Calculated properties

DFT-PBEsol predicts that In4P2AsSb (P3m1) (-3% biaxial strain in the (0001) plane) has a volume per atom of 27.1 Å³/atom.
PET-OMat-S (machine-learned potential) predicts that Mn2As (P4/nmm) (+2% uniaxial strain along [100]) has a volume per atom of 13.9 Å³/atom. Measurements on unstrained Mn2As (P4/nmm) find a volume of 14.86 Å³/atom (diffraction).
DFT-r2SCAN predicts that Nb5Ni (Cmmm) (+1% biaxial strain in the (001) plane) has a maximum distance from Ni to its first-shell neighbors of 3.271 Å and a strain perpendicular to the (001) plane of -0.985 %.
DFT-PBEsol predicts that YZrSnC (P-3m1) (on the lattice of ScZrSnC) (remark: doubtful) has a bulk resistivity at room temperature of 24.0 μΩ cm.
PET-MAD-S 1.6 (machine-learned potential) gives Ga6As5Sb (P3m1) (remark: without LO-TO splitting) a highest phonon wavenumber at q = 0 (without LO–TO splitting) of 273 cm-1.
OFR2 predicts that Cd3Zn3S4Te2 (P3m1) has an electron band mass of 0.13 m0.
DFT-HSE06 gives AsNO (I212121) a volume per atom of 15.2 Å³/atom.
PET-OMAD-S (machine-learned potential) predicts that Ca3Se2Te (P-3m1) (at 2 GPa) has a minimum optical phonon frequency ω_min at the Γ point (imaginary modes negative) of 89.37 cm-1, a lattice thermal conductivity (κ_xx + κ_yy + κ_zz)/3 at 300 K of 7.948 W/m·K, a lattice thermal conductivity perpendicular to the c axis at 300 K of 7.975 W/m·K, a κ_L along the c axis at 300 K of 7.892 W/m·K and a direction-averaged lattice contribution to the thermal conductivity at 300 K with every element isotopically pure of 8.317 W/m·K.
DFT-HSE06 predicts that CsCoS2 (Immm) (-1.2% uniaxial strain along [001]) has a net magnetization of 1.00 μB per atom.
HSE12 gives Zr2Ru (P-3m1) an electronic density of states near the Fermi level (within about 0.2 eV) of 0.896 states/eV per atom.
BEEF-vdW predicts that MgSiPSb (I212121) has a volume per atom of 25.7 Å³/atom.
DFT-HSE06 predicts that YAu5 (P4/mmm) has a volume per atom of 19.4 Å³/atom.
PET-OMat-S (machine-learned potential) predicts that Cu3NiAl8 (Pm-3m) (on the lattice of NiPt3Al8) has a minimum optical phonon frequency ω_min at the Γ point (imaginary modes negative) of 132.8 cm-1.
DFT-r2SCAN predicts that Sr5CaAg4Hg2 (C2/m) has a volume per atom of 29.4 Å³/atom.
PET-OMat-S (machine-learned potential) gives LaAlSe2 (Pmn21) a volume per atom of 24.6 Å³/atom.
DFT-PBEsol predicts that Pd2AuIn4 (C2/m) (+3% shear strain between [010] and [001]) has an electronic density of states near the Fermi level (within about 0.2 eV) of 0.400 states/eV per atom, an elastic strain energy of 2.344 meV atom⁻¹ and a shear stress σ_s of 1.038 GPa.
DFT-r2SCAN gives MgCd4Te2S3 (Cm) a volume per atom of 28.5 Å³/atom.
DFT-PBEsol predicts that V5Si (Cmmm) (at 1.5 GPa) has a volume per atom of 12.7 Å³/atom.
HISS predicts that P2OS2 (Cmc21) (on the lattice of As2OS2) has a calculated band gap of 1.73 eV.
DFT-PBEsol predicts that CaZnSn (P63/mmc) (on the lattice of BaZnSn) has a ρλ along the c-axis of 59.26 10⁻¹⁶ Ω m².
DFT-HSE06 gives Ca3Cu2Zn2P4 (P-3m1) (-3% uniaxial strain along [0001]) a calculated band gap of 0.84 eV.
evGW0@r2SCAN gives ScCu3In2O6 (P-3m1) a calculated smallest direct gap of 2.616 eV.
HISS gives Nb4SnC2P (P-6m2) a calculated band gap of 0.00 eV.
r2SCAN+SOC predicts that rock-salt InN (Fm-3m) (-1.5% uniaxial strain along [110]) has an elastic strain energy of 2.638 meV atom⁻¹ and a uniaxial stress (tension positive) of -4.526 GPa.